Calculated properties

| Formula | Symmetry | Case | Functional | Result | experimental value |
|---|---|---|---|---|---|
| SrGa₂P₂ | P6₃/mmc, No. 194 | - | PBEsol | formation enthalpy -0.7 eV/atom | - |
| Sc5Cu4Al | P4/mmm | +3% uniaxial strain along [100] | PET-OMat-S (machine-learned potential) | volume 18 Å^3/atom | - |
| Cu₂ZnSnO₄ | P-1, No. 2 | P-1-type ordering | HSE06 | energy difference ΔE with respect to the C2/m ordered configuration -1.955 meV per atom | - |
| RhCoAl₂ | Fm-3m, No. 225 | - | MACE-MPA-0 (machine-learned potential) | bulk modulus B0 192 GPa | - |
| Ni6TeSe7 | Cm | - | r2SCAN+rVV10 | volume 18 Å^3/atom | - |
| nitrogen | P-1, No. 2 | - | HSE06+D3(BJ) | calculated direct gap Eg,dir 9.268 eV; hole effective mass mh* harmonically averaged over directions 4.990 m_e | N2 (Pa-3): optical gap = 8.5 eV (film, 6 K, VUV absorption) |
| TiPtGe | P4/nmm | - | WC | N(E) within ~0.2 eV of EF 0.300 states/eV per atom | - |
| TiNbCo₄ | P4₁22, No. 91 | - | PBEsol+DMFT | long-time d-shell moment in the paramagnet (maximum over sites) 0.299 Bohr magnetons; maximum equal-time d-shell moment 1.768 Bohr magnetons; QP mass enhancement 1.457 | - |
| NpSO₅ | - | free-standing 2D crystal, biaxial strain ε∥ = +2.4% | PBEsol | net magnetic moment μ 0.1 μB/atom | - |
| LiCuAl₂Se₂S₂ | C2, No. 5 | - | PET-OMAD-S+D3(BJ) (machine-learned potential) | formation enthalpy -0.9 eV/atom | - |
| Y₃Ga₂PbGe | Cm, No. 8 | - | r2SCAN+SOC | volume 24 Å^3/atom | - |
| MnFe2PtNi2 | P2/m | - | PET-OMat-S (machine-learned potential) | bulk modulus B0 198 GPa | - |
| Sn2Si3 | Imma | - | PBEsol | formation enthalpy 0.1 eV/atom | - |
| yttrium monocarbide | P6₃/mmc, No. 194 | - | r2SCAN | formation enthalpy 0.1 eV/atom | - |
| Al5P2AsSb2 | Imm2 | - | PBEsol | volume 24 Å^3/atom | - |
| Ti3Te | Pm-3n | -1% uniaxial strain along [001] | r2SCAN | ρ_calc 6.509 g/cm^3; average nearest-neighbor distance 2.652 Å; shortest Te–neighbor distance in the first coordination shell 2.878 Å; longest Te bond length in the first coordination shell 2.901 Å; mean transverse strain ε_trans 0.273 % | - |